DFT results

Task: estimate the SevenNet-l3i5 (machine-learned potential) result for LiScRu$_2$O$_6$ (No. 121).
Answer: ΔH$_f$ -1.53 eV atom⁻¹

Q: What does PBEsol give for Fe3CoPdNi (Amm2) (+1.5% uniaxial strain along [001])?
A: The total magnetic moment per atom is 1.73 μ_B/atom.

Task: estimate the PBEsol result for wurtzite MgS.
Answer: mean atomic volume 22.5 Å3/atom
As measured, MgS (Fm-3m) has a volume of 17.61 Å³/atom (diffraction).

Task: estimate the HSE06 result for HgCd$_4$S$_3$Se$_2$ (No. 8) (same cell size and shape as HgZn$_4$S$_3$Se$_2$).
Answer: computed minimum direct band gap 1.422 eV

Task: estimate the PBEsol result for cubic diamond (C) ((111) in-plane biaxial strain of -0.5%).
Answer: E$_{strain}$ 1.210 meV/atom and mean biaxial stress (tension positive) -6.519 GPa

Q: What does PET-OMat-S (machine-learned potential) give for NbFeSb half-Heusler (+1.5% uniaxial strain parallel to [001])?
A: The mean atomic volume is 17.8 Å3/atom.

Q: What does PBEsol give for CuPt$_7$ (No. 225) (uniaxial ε_[110] = +1%, ε$_⊥$ = 0)?
A: The N(E) within ~0.2 eV of E$_F$ is 1.222 states/eV per atom, the E$_{strain}$ is 1.733 meV/atom and the uniaxial stress (tension positive) is 3.737 GPa.

Q: What does optB88-vdW give for TaSe$_2$ (No. 12)?
A: The mean atomic volume is 22.9 Å3/atom.
Experimentally, TaSe2 (P63/mmc) has a volume of 21.67 Å³/atom (diffraction).

Q: What does WC give for Zr$_2$TiSnTe$_8$ (No. 10)?
A: The mean atomic volume is 29.6 Å3/atom.

Task: estimate the PBE result for Ga3AlN4 (Pm) (-2.25% biaxial strain in the (001) plane).
Answer: harmonic mean of the directional hole effective masses 0.562 m_0, E$_{strain}$ 14.10 meV/atom and mean biaxial stress (tension positive) -8.851 GPa

Task: estimate the CHGNet 0.3.0 (machine-learned potential) result for rock-salt PbTe (No. 225) (+0.75% uniaxial strain parallel to [111]).
Answer: mean atomic volume 35.5 Å3/atom
When unstrained PbTe (Fm-3m) is measured, the volume is 33.90 Å³/atom (diffraction).

Q: What does PBE give for TiO2 (P3221) (-1.6% biaxial strain in the (0001) plane) (remark: without LO-TO splitting)?
A: The maximum zone-center phonon frequency (no LO-TO splitting) is 963 1/cm.
In experiments on unstrained TiO2 (rutile, P42/mnm), the highest zone-centre phonon is 826 cm⁻¹ (single crystal, B2g mode).